Crystal, Space group, Method, K_0 [GPa], observed
CaNi2O4 (calcium nickel oxide), "Cmcm, orthorhombic", r²SCAN, 183, -
CuMnO2 (copper manganese oxide), "Cmcm, orthorhombic", r²SCAN+U, 129, "CuMnO2 (monoclinic distorted delafossite, C2/m): bulk modulus 116 GPa (powder, synchrotron XRD in diamond anvil cell)"